Q: What does HSE give for ZrS3 in P21/m?
A: The theoretical min. direct gap is 2.06 eV and the bandgap calculated with spin–orbit coupling (SOC) is 1.98 eV.
Experiment gives ZrS3 (P21/m) a smallest direct gap of 2.57 eV (ZrSe3 type, single crystal, E perpendicular to b, optical absorption) and a band gap of 1.91 eV.

Task: estimate the HSE result for Nb3FeBi6O18 in P1.
Answer: theoretical min. direct gap 3.74 eV

Task: estimate the HSE result for HgTiB2O6 in R-3.
Answer: theoretical min. direct gap 4.09 eV and bandgap calculated with spin–orbit coupling (SOC) 3.72 eV

Task: estimate the r²SCAN result for CdMgSi2As4 in I-4.
Answer: theoretical min. direct gap 1.61 eV and bandgap calculated with spin–orbit coupling (SOC) 1.53 eV

Q: What does HSE give for V4Ni2O9 in Cc?
A: The theoretical min. direct gap is 1.18 eV.

Task: estimate the HSE result for Hg3Rb2Br8 in C2/m.
Answer: theoretical min. direct gap 3.67 eV and bandgap calculated with spin–orbit coupling (SOC) 3.45 eV

Task: estimate the HSE result for Co2Sr3O6 in R-3c.
Answer: theoretical min. direct gap 2.68 eV and bandgap calculated with spin–orbit coupling (SOC) 2.68 eV

Task: estimate the r2SCAN+rVV10 result for SnHg2Se4 in I-4.
Answer: theoretical min. direct gap 0.56 eV

Q: What does PBE0 give for ZrP2O7 in Pnnm?
A: The theoretical min. direct gap is 6.89 eV, the density ρ is 2.82 g/cm³ and the energy above the convex hull of competing phases is 14 meV/atom.
In the lab, ZrP2O7 (cubic, Pa-3) shows a density of 3.135 g/cm³.

Task: estimate the HSE result for uzonite (As4S5).
Answer: theoretical min. direct gap 2.79 eV

Q: What does r²SCAN give for Ge12Si52C in Cmm2 (no spin)?
A: The theoretical min. direct gap is 0.28 eV.

Task: estimate the HSE result for Tl2Se3 in C2/c.
Answer: theoretical min. direct gap 1.36 eV and bandgap calculated with spin–orbit coupling (SOC) 1.01 eV